Crystal, Symmetry, System, Functional, Remark, Volume [Å³ per atom], experiment
Tl2LiMnH6, P-3m1, pressurized to 4 GPa, MACE-MPA-0 (machine-learned potential), -, 11.0, -
In2Ga2P3As, Pm, -, r2SCAN meta-GGA, -, 23.6, -
CsCl-type InTe, -, -, SCAN, -, 28.2, InTe (Fm-3m): volume 29.22 Å³/atom (diffraction)
Ir2Sn2SeS, Pc, -, r2SCAN meta-GGA, -, 19.6, -
FeGaZn, Pmmm, -, DFT (PBEsol), -, 14.8, -
Nb7Ni, R-3m, under uniaxial strain of +0.5% in the [11-20] direction, DFT (PBEsol), -, 16.7, -
HfTa2VC3, R3m, +2% (0001) biaxial strain, DFT (PBEsol), -, 12.2, -
Li2SrGeSe4, I-42m, pressurized to 2 GPa, SCAN, -, 23.0, -
C28H12F4N4O2S2, P-1, at 4 GPa, rVV10, doubtful: the cell isn't fully relaxed, 9.4, "C28H12F4N4O2S2 (P-1) at ambient pressure: volume 11.58 Å³/atom (298 K, diffraction)"
Fe5Co3NiPd, Cm, under uniaxial strain of +1.5% in the [010] direction, SevenNet-0 (machine-learned potential), -, 11.9, -
PbMn2F6, P-31m, spins ferromagnetic, r2SCAN meta-GGA, -, 15.4, -
TiNi4Al5, P4/mmm, +2% (001) biaxial strain, DFT (PBEsol), -, 12.8, -
TaPdAg, I4mm, -, HSE06 hybrid DFT, -, 16.3, -
BaAl2TiO6, P4/mmm, -, SevenNet-0 (machine-learned potential), -, 10.7, -
Pb2Bi2S3Po2, P-3m1, -, rVV10, -, 31.1, -
CrPt2Ni, I-4m2, -, r2SCAN meta-GGA, doubtful, 13.7, -
NaAuCl4, P21/c, -, DFT (PBEsol), -, 25.3, volume 26.29 Å³/atom (diffraction)
RbInBiH, P3m1, -, SG4, -, 30.3, -
La2CrIr3P4, P-4m2, -, LAK, -, 17.6, -
Ni5Co2Sn, I4/mmm, -, MACE-MPA-0 (machine-learned potential), -, 12.0, -
Hf3TaP4, P3m1, -, DFT (PBEsol), -, 17.2, -
Au5GaP, P4/mmm, -, optB88-vdW, -, 18.5, -
WVPd4, P4/mmm, -, r2SCAN meta-GGA, -, 14.7, -
CdGeTeO6, P-31m, -0.5% (0001) biaxial strain, rev-vdW-DF2, -, 12.7, -